Simulation summary

Q: What does HSE06 hybrid DFT give for cubic calcium fluoride?
A: The calculated E_g is 9.4 eV.
Experimentally, CaF2 (Fm-3m) has a band gap of 12.0 eV.

Q: What does r2SCAN meta-GGA give for Ta2Mo3 in R-3m?
A: The calculated E_g is 0.0 eV.

Q: What does DD-r2SCANH give for Li₆AsO₅I in No. 216?
A: The calculated E_g is 7.1 eV.

Task: estimate the r2SCAN meta-GGA result for MgAg2SnSe4 in I-42m (-0.5% biaxial strain in the (100) plane).
Answer: calculated E_g 0.5 eV

Task: estimate the HSE06 hybrid DFT result for the Nb-Co-Cu compound NbCo₂Cu in No. 123.
Answer: calculated E_g 0.0 eV

Q: What does sX-LDA give for Al₃N₂As in No. 186 (on the lattice of Ga3N2As)?
A: The calculated E_g is 0.0 eV.

Task: estimate the mBJ result for Ti3GeO8 in Pmmm.
Answer: calculated E_g 2.7 eV

Q: What does r2SCAN+rVV10+SOC give for the Sr-Rh-Zn compound Sr₂RhZn in No. 160?
A: The calculated E_g is 0.0 eV.

Task: estimate the HSE06 hybrid DFT result for the V-Mo compound V₄Mo₃ in No. 166.
Answer: calculated E_g 0.0 eV

Task: estimate the HISS+SOC result for Hf₂Zr₂Co₄ZnCd in No. 5.
Answer: calculated E_g 0.0 eV

Q: What does LAK give for LuBiO3 in R-3 (on the lattice of LaBiO3)?
A: The calculated E_g is 3.4 eV.

Task: estimate the HSE06 hybrid DFT result for LaTaO₄ (lanthanum tantalate) in No. 141.
Answer: calculated E_g 6.0 eV

Task: estimate the TPSSh result for the mercury zinc sulfide HgZnS₂ in No. 31.
Answer: calculated E_g 1.3 eV

Q: What does r2SCAN meta-GGA give for the Sc-Pd-Au compound Sc₂PdAu in No. 123?
A: The calculated E_g is 0.0 eV.

Task: estimate the BLYP+SOC result for the francium copper bromide Fr₄CuBr₃ in No. 65.
Answer: calculated E_g 2.1 eV

Q: What does DD-RSH-CAM give for Cs₂H₄AsP in No. 44?
A: The calculated E_g is 3.5 eV.

Task: estimate the HSE06 hybrid DFT result for Zn₅S₄Te in No. 156.
Answer: calculated E_g 1.1 eV

Q: What does DSH give for AuS₂Br in No. 20?
A: The calculated E_g is 1.9 eV.

Task: estimate the B3PW91 result for BP (boron phosphide) in No. 166.
Answer: calculated E_g 1.9 eV
Experimentally, BP (phase not stated) has a band gap of 2.1 eV (indirect, approximate).

Task: estimate the HSE06 hybrid DFT result for the V-Ir-Au compound V₄IrAu in No. 123.
Answer: calculated E_g 0.0 eV

Task: estimate the RS-DDH result for BaSrMgTeO6 in Cm.
Answer: calculated E_g 5.0 eV

Task: estimate the r2SCAN+rVV10 result for In₂Ga₂PSb₃ in No. 160.
Answer: calculated E_g 0.0 eV

Task: estimate the MN15 result for chalcopyrite MgSiP2 in I-42d (at 1 GPa).
Answer: calculated E_g 3.1 eV
Experiment gives MgSiP2 (chalcopyrite, I-42d) at ambient pressure a band gap of 2.34 eV (UV-vis-NIR transmittance).

Q: What does r2SCAN meta-GGA give for the V-Cr compound VCr₇ in No. 200?
A: The calculated E_g is 0.0 eV.